Simulation summary

1. cesium magnesium tantalum oxide CsMgTaO4 (P-1): hybrid DFT (HSE06) calculated least direct gap 5.82 eV
2. BaPbF4 (P4/nmm): r2SCAN+rVV10 calculated least direct gap 4.59 eV
3. CdCl2-type NiCl2 (R-3m): hybrid DFT (HSE06) calculated least direct gap 4.35 eV [observed: band gap 4.7 eV (single crystal, 100 K, photoconductivity)]
4. NbS4 (C2/m): HSEsol calculated least direct gap 1.52 eV, density 2.71 g/cm³, energy above competing phases 29 meV/atom [observed: NbS4 (amorphous): density 3.38 g/cm³ (mechanochemically prepared powder, gas pycnometry)]